When CaMgZn2Se4 [Imm2] is calculated with HSE06 hybrid DFT, the density is 3.796 g/cm³, the mean distance to the nearest neighbour is 2.517 Å, the lattice constant a is 8.460 Å, the lattice constant b is 10.13 Å and the lattice constant c is 10.43 Å.
When Fe4MnGa5 [P4/mmm] is calculated with DFT (PBEsol), the density of states within about 0.2 eV of the Fermi level is 0.991 states/eV per atom, the spin polarisation near the Fermi level is -70.01 % and the largest spin moment on one atom is 2.155 μB.
When HfZn3AlGa2 [P1] is calculated with PET-MAD-S 1.6 (machine-learned potential), the bulk modulus is 85 GPa.
When Ta4Rh [I4/m] (+3% equibiaxial strain in (001), other strain components zero) is calculated with BEEF-vdW, the theoretical band gap is 0.00 eV.
We ran DFT (PBEsol) on SrTa4O11 [P6322] (+2% uniaxial strain along [1-100]) and found that its mean electron effective mass is 2.41 m_e.
We ran HSE06 hybrid DFT on CaSbO3 [R-3] (+4.5% [11-20]/[0001] shear strain) and found that its reflectance at 589 nm is 14.56 %, its refractive index at 589 nm is 2.234, its extinction coefficient at 589 nm is 0.000, its refractive index at 193 nm is 2.310 and its extinction coefficient at 193 nm is 0.742.
When SrMgAg2Ga2 [P-3m1] is calculated with SCAN, the density of states within about 0.2 eV of the Fermi level is 0.368 states/eV per atom.
When GaAlTe2 [I4/mcm] is calculated with DFT (PBEsol), the hole mass (harmonic mean over directions) is 0.389 m_e.
When Ag5Si3 [C2/m] is calculated with HSE06 hybrid DFT, the theoretical band gap is 0.00 eV.
When Pd2NiSi4 [C2/m] (uniaxial strain ε = +0.8% along [100]) is calculated with HSE06 hybrid DFT, the density of states within about 0.2 eV of the Fermi level is 0.265 states/eV per atom, the energy relative to the unstrained cell is 0.304 meV/atom and the uniaxial stress, positive in tension is 0.741 GPa.
When Hg2Cd3Se4Te [Imm2] is calculated with MACE-MPA-0 (machine-learned potential), the volume is 31.8 Å³/atom.
We ran r2SCAN meta-GGA on FeIr4In3 [P4/mmm] ((001)-plane biaxial strain: -2.4%) and found that its density of states within about 0.2 eV of the Fermi level is 0.380 states/eV per atom, its spin polarisation near the Fermi level is -21.21 %, its largest spin moment on one atom is 3.457 μB, its orbital moment of the most magnetic element is 0.116 μB, its energy relative to the unstrained cell is 11.19 meV/atom and its mean in-plane stress, positive in tension is -4.796 GPa.
We ran DFT (PBEsol) on Ba2SiOSe3 [P2_1/m] and found that its formation energy is -1.80 eV/atom.
When Zn3N2 [Fmmm] (-3.6% uniaxial strain along [001], other dimensions held) is calculated with MGGAC, the density of states within about 0.2 eV of the Fermi level is 0.047 states/eV per atom.
When ZrSi (zirconium monosilicide) [Cmmm] (same cell size and shape as TiSi) is calculated with r2SCAN meta-GGA, the density of states within about 0.2 eV of the Fermi level is 0.312 states/eV per atom, the mean Fermi velocity is 8.086 10⁵ m/s, the shear modulus (Hill average) is 107.3 GPa, the Young's modulus (Hill average) is 283.3 GPa, the Poisson's ratio (Hill average) is 0.320 and the longitudinal speed of sound in a polycrystal is 7.680 km/s.
We ran TM on Ba2RuCoO6 [Fm-3m] and found that its net magnetic moment is 0.61 μB/atom.
We ran TASK on Mo3Se2S2Te2 [Cm] (external pressure of 3 GPa) and found that its theoretical smallest direct gap is 1.309 eV.
We ran r2SCAN meta-GGA on Fr2NiF6 [Fm-3m] and found that its onset of strong absorption (10 per μm) is 3.110 eV, its reflectance at 589 nm is 7.962 %, its refractive index at 589 nm is 1.786, its extinction coefficient at 589 nm is 0.000, its refractive index at 193 nm is 1.137 and its extinction coefficient at 193 nm is 0.008.
When SrMnSn [P4/nmm] (external pressure of 0.5 GPa) is calculated with r2SCAN meta-GGA, the change in volume is -1.237 %.
When La2RhPt3Ge4 [P-4m2] is calculated with PET-OMAD-S (machine-learned potential) (remark: without LO-TO splitting), the highest zone-center phonon frequency is 227 cm-1.
We ran RPA@r2SCAN on TiNi2Al5 [I4/mmm] and found that its formation energy is -0.52 eV/atom.
We ran PBEsol+SOC on Li4RhO4 [I4/m] and found that its largest spin moment on one atom is 1.665 μB and its largest orbital moment on one atom, in size is 0.018 μB.
We ran PET-MAD-S 1.6 (machine-learned potential) on La4Li4SiGe3 [C2] (same cell size and shape as La4Zn4SiGe3) and found that its shear modulus (Hill average) is 22.62 GPa, its Young's modulus (Hill average) is 58.98 GPa, its Poisson's ratio (Hill average) is 0.304, its longitudinal speed of sound in a polycrystal is 4.013 km/s, its transverse speed of sound in a polycrystal is 2.130 km/s and its elastic Debye temperature is 249.1 K.
We ran HSE06 hybrid DFT on MnHgSSe [P3m1] (remark: not the ground state) and found that its net magnetic moment is 1.25 μB/atom.
When Ag4TeO4S [P2_13] is calculated with HSE06 hybrid DFT, the theoretical band gap is 1.82 eV.
We ran evGW@r2SCAN on ScB6As7 [R3] (same cell size and shape as AlB6As7) and found that its theoretical band gap is 1.89 eV.
We ran r2SCAN-L on Ni6PtGe4 [P3m1] and found that its density of states within about 0.4 eV of the Fermi level is 0.578 states/eV per atom.
When Cr3Sn [Pm-3n] is calculated with r2SCAN meta-GGA, the density is 8.479 g/cm³, the mean distance to the nearest neighbour is 2.448 Å, the lattice constant a is 4.756 Å and the mean distance from the Cr site to its 14 nearest neighbours is 2.764 Å.
We ran HSE06 hybrid DFT on In4GaP3As2 [Imm2] ((001)-plane biaxial strain: +1%) and found that its theoretical band gap is 1.02 eV.
When Zr2Si (dizirconium silicide) [I4/mcm] (uniaxial strain ε = +0.75% along [001]) is calculated with r2SCAN meta-GGA, the density of states within about 0.2 eV of the Fermi level is 0.485 states/eV per atom, the energy relative to the unstrained cell is 0.751 meV/atom and the uniaxial stress, positive in tension is 1.599 GPa.
We ran vdW-DF3-opt1 on nevskite (bismuth monoselenide) (uniaxial strain ε = +0.75% along [1-100]) and found that its volume is 29.3 Å³/atom. In the lab, unstrained BiSe (Fm-3m) shows a volume of 26.87 Å³/atom (diffraction).
We ran GW (G0W0@r2SCAN) on InGaSSe [R3m] (-0.8% biaxial strain in the (0001) plane) and found that its theoretical band gap is 1.98 eV.